DFT results

According to DFT-r2SCAN, ErPtGe (Pnma) has a permittivity at 633 nm (ε1) of 3.1 and a permittivity at 633 nm (ε2) of 14.

At the DFT-r2SCAN level, CaMgPtSn (Cmc21) shows a states at the Fermi level of 0.36 per eV per atom.

According to r²SCAN+U, LiCrV2O7 (C2) has an electrons per atom (filled shells, Cr 3d) of 4.0, a band centre from the valence band top (filled shells, Cr 3d) of -2.44 eV, an electrons per atom (filled shells, V 3d) of 2.9, a band centre from the valence band top (filled shells, V 3d) of -4.33 eV, an electrons per atom (filled shells, O 2p) of 4.8 and a band centre from the valence band top (filled shells, O 2p) of -3.38 eV.

According to r²SCAN+rVV10, Cu2GaSnTe4 (I-42m) has a calculated band gap with spin-orbit coupling of 0.00 eV.

According to DFT-r2SCAN, LaSeF (P-6m2) has an energy above hull of 16 meV/atom, a cohesive energy of 5.78 eV/atom and a density of 6.13 g/cm³.

At the r²SCAN+rVV10 shifted to the HSE06 gap level, Fr2NaBiBr6 (Fm-3m) shows an onset of direct absorption at 10 per μm of 4.23 eV, a direct absorption at 589 nm of 0.00 per μm and an efficiency of an ideal solar cell 0.5 μm thick by direct absorption of 0.0 %.

At the DFT-HSE06 level, TlMnAsI6 (P312) shows a sizes of the largest moments within atomic spheres (Mn) of 4.61 μB.

According to r²SCAN+rVV10, C22H15Cl2O6P (P1) has a shear modulus of 5.2 GPa, a Young's modulus of 13.6 GPa, a Poisson ratio of 0.31, a density of 1.56 g/cm³, a hydrostatic bulk modulus of 11.7 GPa and a universal anisotropy index of 2.6.

At the DFT-HSE06 level, ZrSe2Cl12 (Fdd2) shows a calculated band gap of 4.08 eV.

At the DFT-r2SCAN level, BaAt2·2H2O (C2/c) shows an energy above hull of 0.0 meV/atom, a density of 5.47 g/cm³ and a formation energy with spin-orbit coupling of -1.286 eV/atom.

At the DFT-r2SCAN level, Y2CoZn3 (Cm) shows a states at the Fermi level of 0.60 per eV per atom.

According to DFT-r2SCAN, Mg4NiIr (P4/mmm) has an elastic constant (C11) of 143 GPa, an elastic constant (C12) of 62.9 GPa, an elastic constant (C13) of 53.0 GPa, an elastic constant (C33) of 68.5 GPa, an elastic constant (C44) of 69.7 GPa and an elastic constant (C66) of 72.7 GPa.

At the DFT-r2SCAN level, Nb6MnSn (Pm-3) shows a magnetisation of 0.089 T and a spin polarisation at Fermi level of 56 %.

At the DFT-r2SCAN level, Ta2Mn3Al (P63/mmc) shows a colour CIELAB (L*) of 80, a colour CIELAB (a*) of 2, a colour CIELAB (b*) of 3 and a colour CIELAB (C*) of 3.

At the r²SCAN with spin–orbit coupling level, K2BaPa2O7 (I4/mmm) shows a valence spin splitting of 0.00 meV, a valence spin splitting coefficient α of 0.00 eV Å, a conduction spin splitting of 0.00 meV and a conduction spin splitting coefficient α of 0.00 eV Å.

At the DFT-r2SCAN level, Sc2Ni4Al3 (Cmce) shows a width of hyperbolic range of 0.00 eV and a mean interband ε2 from 800 to 2500 nm of 43.

According to DFT-r2SCAN, NbVNiPt (Pmmm) has a mean Bader basin volume (Nb) of 13.4 Å³, a mean Bader basin volume (V) of 10.2 Å³, a mean Bader basin volume (Ni) of 12.6 Å³ and a mean Bader basin volume (Pt) of 19.8 Å³.

At the DFT-r2SCAN level, Li2MgGeO4 (Pmn21) shows a calculated band gap of 4.72 eV. In experiments on it, the band gap is 5.47 eV (orthorhombic Pmn2_1, powder, 300 K, diffuse reflectance spectroscopy).

At the DFT-r2SCAN level, Rh5PtGa6 (Immm) shows a permittivity at 633 nm (ε1) of 1.8 and a permittivity at 633 nm (ε2) of 12.

According to r²SCAN+rVV10, U3ScSb5 (P63/mcm) has a net magnetic moment of 0.85 μB/atom.

At the DFT-r2SCAN level, Ir5Ge7 (I4mm) shows a nearest neighbours (Ir–Ge) of 2.39 Å.

According to DFT-r2SCAN, BaMg6Ga2 (P4/mmm) has an interband ε2 (3 eV) of 9.8 and an interband ε2 (5 eV) of 1.9.

According to r²SCAN+U, MgCoGe2O6 (P-1) has an electron mass (at 13° from a) of 0.35 m_e, an electron mass (at 19° from the normal to the ac plane) of 0.38 m_e and an electron mass (at 12° from the normal to the ab plane) of 0.39 m_e.

At the r²SCAN+rVV10 level, Y4InAsTe2 (P2/m) shows a states at Fermi level with spin-orbit coupling of 0.24 per eV per atom.